DFT results

Calculations on Cu3Au-type Pt3Sn (at 4 GPa) with PBE yield a V/N of 17 Å^3/atom. Experiment gives Pt3Sn (Pm-3m) at ambient pressure a volume of 16.00 Å³/atom (diffraction).
Calculations on SrRh2 (Fd-3m, cubic) with PBEsol yield a V/N of 18 Å^3/atom.